- HfZr2CN2 (P-3m1), neutral N-on-C antisite, 24-atom cell: rev-vdW-DF2 mean density of states in a window of roughly ±0.4 eV centred on E_F 0.295 states/eV per atom
- TiHfCN (P4/mmm), (110) surface, 4.5 Å film: r2SCAN meta-GGA mean density of states in a window of roughly ±0.2 eV centred on E_F 0.310 states/eV per atom
- rock-salt HfN (Fm-3m), (110) surface, 4.8 Å film: DFT (PBE) (remark: doubtful: it includes the strain energy of another functional's geometry) γ_surf 2.9 J/m2
- β-GaSe (P6_3/mmc), sheet, 3 layers: r2SCAN+D3(BJ) cleavage energy E_cl 0.3 J/m2
- α-cristobalite SiO2 (P43212), (001) surface, 15.5 Å film: PBE+D3 (remark: doubtful: it includes the strain energy of another functional's geometry) γ_surf 2.1 J/m2 [experiment: SiO2 (amorphous): mean surface energy = 0.27 J/m² (surface enthalpy)]
- ordered Si0.75Ge0.25O2 (C2), neutral Si-site vacancy (V_Si) (site 1 of 2), 24-atom cell: r2SCAN meta-GGA (remark: doubtful) largest atomic spin magnetic moment 0.855 μB
- ordered Mg0.125Cd0.125Zn0.75O (Pm): r2SCAN meta-GGA hole eff. mass (directional harmonic avg.) 0.722 m0, mixing enthalpy with respect to Pm MgZn3O4 and Pm CdZn3O4 5.312 meV/atom
- rhombohedral Sb2Se3, sheet, 1 layer: r2SCAN+D4 ionization energy 5.6 eV [experiment: Sb2Se3 (orthorhombic, Pbnm setting, Pnma): ionisation energy = 5.13 eV ((100) face, XPS valence band edge and secondary electron cut-off)]
- Mg2ZnO3 (P-3m1), Au substituting for Zn, 1 in 4: DFT (PBEsol) substitutional energy 4.7 eV
- Au2Bi (Fd-3m), neutral Bi vacancy, 24-atom cell, Bi-rich: DFT (PBE) (remark: doubtful) formation energy 0.9 eV
- In4PAs3 (P-4m2): DFT-LDA computed energy gap between occupied and unoccupied states 0.000 eV
- ZnSiN2 (R3m), (11-20)-oriented surface, 6.1 Å film: DFT (PBEsol) electron affinity χ 4.2 eV
- GaS (R-3m): PBE+D3(BJ) mean atomic volume 22 Å³ per atom [experiment: GaS (P63/mmc): volume = 21.57 Å³/atom (diffraction)]
- ZrSn3O8 (Fmm2): rigid-ion Morse (force field) mean atomic volume 31 Å³ per atom
- ordered AlAs0.25P0.75 (P-43m), neutral antisite As on the Al sublattice (As_Al), 32-atom cell, from the pure elements: PBE+D3 (remark: doubtful: it includes the strain energy of another functional's geometry) formation energy 2.4 eV
- AgGaNBr (R3m), Ge substituting for Ga, 1 in 7: DFT (PBEsol) unit-cell parameter a 3.327 Å, c 21.39 Å, average distance from the dopant site to its 3 nearest neighbors 1.915 Å, relative change in mean atomic volume 0.965 %